First-principles data

According to DFT (PBE), La2Au2GeIn (space group #156) (+1% uniaxial strain along [1-100]) has a calculated bandgap energy of 0.00 eV.
According to DFT (PBEsol), BeFeNi2 (space group P4/mmm) (+2.25% biaxial strain in the (001) plane) has a calculated bandgap energy of 0.00 eV.
At the DFT (PBE) level, LaPbAlNbO6 (space group #216) (+2% biaxial strain in the (111) plane, other dimensions held) shows a calculated bandgap energy of 0.00 eV.
At the GW (G0W0 from PBE) level, KBe2BO3F2 (space group #155) (at 15 GPa) shows a calculated bandgap energy of 11.73 eV. Experiment gives KBe2BO3F2 (R32) at ambient pressure an optical gap of 8.43 eV (UV absorption edge).